rock-salt HfN [Fm-3m] by DFT (r2SCAN) => unit cell dimension a 4.525 Å, volumetric mass density 13.80 g/cm³, avg. NN distance rNN 2.263 Å; vs measured: a = 4.51 Å (cubic, powder), density = 13.8 g/cm³
tetragonal Ga2Se2Te [I41md], +0.5% isotropic strain within the (100) plane by DFT (r2SCAN) => V/N 29 A^3/atom; vs measured: unstrained Ga2Se2Te (I41md): volume = 28.26 Å³/atom (diffraction)
hexagonal LaAgSb [P63/mmc] by DFT (LDA) (remark: doubtful: it includes the strain energy of another functional's geometry) => E_form -0.8 eV/atom
NiFeSb2O8 [Cmmm] by SevenNet-0 (machine-learned potential) => lowest zone-center optical phonon frequency (negative if imaginary) 118.0 cm^-1
Sc2GeSe [C2/c] by DFT (r2SCAN) => DOS within ~0.4 eV of EF 0.183 states/eV per atom, relative energy E_rel (reference: Pmmn ordering) -10.74 meV/atom
cubic SnTiH6 [Fm-3m] by optB86b-vdW => E_form 0.4 eV/atom
monoclinic BiAlPAs [Cm] by vdW-DF2 (remark: doubtful: the gap is so narrow that the bands may be crossed or inverted) => calculated minimum direct band gap 0.704 eV
rhombohedral Nb2ZnAl3 [R-3m] by DFT-PBEsol => incompressibility 153 GPa
trigonal ZrTiC2 [P-3m1] by DFT-PBEsol => E_form -0.9 eV/atom
Zr2FeN [P63/mmc] by PET-OMat-S (machine-learned potential) => VRH shear modulus G 59.90 GPa, Hill-averaged Young's modulus 158.4 GPa, elastic constant C11 228.9 GPa, elastic constant C12 100.8 GPa, elastic constant C13 99.03 GPa, elastic constant C33 291.2 GPa
CaEu2Al6Ge6 [P-31m] by DFT (r2SCAN) => DOS within ~0.4 eV of EF 0.933 states/eV per atom, spin polarization near the Fermi level 90.07 %, largest atomic spin magnetic moment 6.471 μ_B
orthorhombic Ru4IrPtNi2Al8 [Fmm2] by DFT (r2SCAN) => E_form -0.9 eV/atom
monoclinic K4Ge4As2SbP [Cm] by PET-OMat-S (machine-learned potential) => incompressibility 28 GPa
rhombohedral AuIn2Bi [R3m] by DFT (r2SCAN) => volumetric mass density 9.850 g/cm³, avg. NN distance rNN 2.903 Å, unit cell dimension a 4.345 Å, c 19.66 Å, mean distance d_avg of the 7 nearest atoms from the Au site 2.886 Å
triclinic C14H14Cl2ZnN2O [P-1] by r2SCAN+D3(BJ) (remark: doubtful) => average electron effective mass 5.87 m_e
tetragonal NbCoNi2Al4 [P4/mmm] by PET-OMat-S (machine-learned potential) (remark: without LO-TO splitting) => top zone-centre optical mode 362 cm^-1
orthorhombic C3H3BrO2 [Cmc21] by r2SCAN+D3(BJ) => average electron effective mass 3.53 m_e
orthorhombic Cu2SiSe3 [Cmc21] by DFT-PBEsol => orientationally averaged effective hole mass (harmonic average) 0.601 m_e, median energy of optical excitations 3.459 eV
Cs2NaScCl6 double perovskite, -2% isotropic strain within the (001) plane by hybrid DFT (HSE06) => volumetric mass density 3.132 g/cm³, avg. NN distance rNN 2.746 Å, d_min(Sc–first shell) 2.476 Å, maximum first-shell Sc–neighbour separation r_max 2.503 Å, lattice strain Δd/d0 of the (001) planes 1.359 %
Ga7AlTeSe7 [P3m1] by MACE-MPA-0+D3(BJ) (machine-learned potential) => lowest zone-center optical phonon frequency (negative if imaginary) 15.72 cm^-1
trigonal MgZn3S3Te [P3m1], [0001], [1-100] shear strain component = +2.25% by DFT-PBEsol => orientationally averaged effective hole mass (harmonic average) 0.290 m_e, elastic strain energy 0.647 meV/atom, shear stress 0.409 GPa
orthorhombic SiCl2F3I [Cmce] by rVV10 => average electron effective mass 1.33 m_e
tetragonal GdNiSb2 [P4/nmm] by DFT-PBEsol => net magnetization 1.8 Bohr magnetons per atom
tetragonal ThCuPO [P4/nmm] by DFT-PBEsol => V/N 15 A^3/atom
tetragonal Cs2MgGeS4 [I-42m] by DFT (r2SCAN) => lowest zone-center optical phonon frequency (negative if imaginary) 35.22 cm^-1
PtCuF4 [Immm], +1.5% uniaxial strain along [100] by DFT (r2SCAN) => DOS within ~0.2 eV of EF 0.262 states/eV per atom, spin polarization near the Fermi level -80.54 %, largest atomic spin magnetic moment 0.586 μ_B, elastic strain energy 0.378 meV/atom, longitudinal stress in uniaxial tension (+) or compression (−) 0.742 GPa
tetragonal ZnMoF6 [P4/mmm], P4/mmm ordering, 33% unlike pairs by DFT (r2SCAN) => volumetric mass density 3.538 g/cm³, avg. NN distance rNN 1.949 Å
monoclinic Ba2SbSnAs [P21/m] by PET-OMat-S (machine-learned potential) => V/N 40 A^3/atom
monoclinic Y4Co4InGa [C2], ferromagnetic by DFT (r2SCAN) => calculated Eg 0.0 eV
tetragonal MgCoPb [P4/nmm] by DFT (r2SCAN) => lowest zone-center optical phonon frequency (negative if imaginary) 74.00 cm^-1
rhombohedral KRhF6 [R-3], +1% isotropic strain within the (10-10) plane by DFT (r2SCAN) => largest atomic spin magnetic moment 1.260 μ_B, elastic strain energy -0.348 meV/atom, average of the two in-plane principal stresses (tension taken as positive) 0.332 GPa
CaFe2O4-type CaGa2O4 by DFT-PBEsol => V/N 10 A^3/atom; vs measured: CaGa2O4 (P21/c): volume = 13.29 Å³/atom (diffraction)